Calculated properties

r²SCAN+rVV10 gives CdSnO2 (P4/nmm) (on the lattice of MgSnO2) an electronic density of states near the Fermi level (within about 0.2 eV) of 0.165 states/eV per atom.

optB88-vdW gives BP (P63/mmc) a V/N of 16.4 Å³ per atom. In experiments on BP (F-43m), the volume is 11.68 Å³/atom (diffraction).

PBE+D3(BJ) gives tetragonal In₂SbBi (P4mm) a V/N of 28.6 Å³ per atom.

LDA gives AlB2-type zirconium diboride (+2.4% axial strain in the [112̄0] direction) an electronic density of states near the Fermi level (within about 0.2 eV) of 0.109 states/eV per atom.

SevenNet-l3i5 (machine-learned potential) gives Sn2GeSiO8 (Cmm2) (remark: without LO-TO splitting) a highest-frequency Γ mode without LO–TO splitting of 794 cm⁻¹.

PW91 gives hexagonal Mg₂Ni (-1% axial strain in the [0001] direction) an electronic density of states near the Fermi level (within about 0.4 eV) of 0.459 states/eV per atom.

PBE+D3(BJ) gives hexagonal YPbPI₂ (P6̄m2) a V/N of 41.5 Å³ per atom.

PBE+D3(BJ) predicts that hexagonal Ti₃MoS₈ (P6̄m2) (+0.8% axial strain in the [112̄0] direction) has a unit-cell edge length c of 23.46 angstrom, a ρ_calc of 3.798 g/cm³, an average nearest-neighbor distance of 2.414 angstrom, a shortest center-to-vertex distance in the S coordination polyhedron of 2.410 angstrom, a longest center-to-vertex distance in the S coordination polyhedron of 2.427 angstrom and a mean transverse strain ε_trans of -0.188 %.

PBE predicts that orthorhombic ScNiAl (Amm2) has an E_f of -0.59 eV per atom.

PBE gives hexagonal LaHg₂ (P6/mmm) (biaxially strained by -2% in the (0001) plane) a wavenumber of the lowest-lying optical phonon at the Brillouin zone centre (negative if imaginary) of 40.60 cm⁻¹.

PBEsol gives SrRuO3 (I4/mcm) (+2.25% biaxial strain in the (001) plane, other dimensions held) an average nearest-neighbor distance of 2.111 angstrom, a shortest center-to-vertex distance in the Ru coordination polyhedron of 1.978 angstrom and a longest center-to-vertex distance in the Ru coordination polyhedron of 2.012 angstrom.

PET-OMat-S (machine-learned potential) predicts that trigonal HfZrVN₃ (P3m1) has a bulk modulus of 233 GPa.